Simulation summary

InGa3N4 (space group Cm, monoclinic); r2SCANh; volume: 12.3 Å³/atom
ErSiO (space group R-3m, rhombohedral); r2SCAN+rVV10; volume: 16.5 Å³/atom
NbCrGe (space group P-62m, hexagonal); DFT (PBEsol); volume: 14.3 Å³/atom
Sr2YSbO6 (space group Fm-3m, cubic); DFT (r2SCAN); volume: 14.3 Å³/atom
YSb3Se6 (space group P2_1/m, monoclinic); r2SCAN+rVV10; volume: 26.9 Å³/atom
strontium lanthanum gallate (space group Cmcm, orthorhombic); hybrid DFT (HSE06); volume: 13.3 Å³/atom
Sn4As3 (space group R3m); r2SCAN+rVV10; volume: 25.6 Å³/atom; vs measured: Sn4As3 (R-3m): volume 24.76 Å³/atom (diffraction)
Hf2ZrSiO8 (space group I-42m, tetragonal); DFT (r2SCAN); volume: 10.6 Å³/atom
NaAlP2S6 (space group P-31c, trigonal); DFT (r2SCAN); volume: 21.9 Å³/atom
orthorhombic Ba2SiO4 (space group Pnma); r2SCAN+rVV10; volume: 15.8 Å³/atom; vs measured: volume 15.84 Å³/atom (diffraction)
Cr2TcS4 (space group C2/m, monoclinic); DFT (r2SCAN); volume: 16.1 Å³/atom
Nb3Cl7 (space group Cmce, orthorhombic); r2SCAN+rVV10; volume: 22.8 Å³/atom; vs measured: volume 22.77 Å³/atom (diffraction)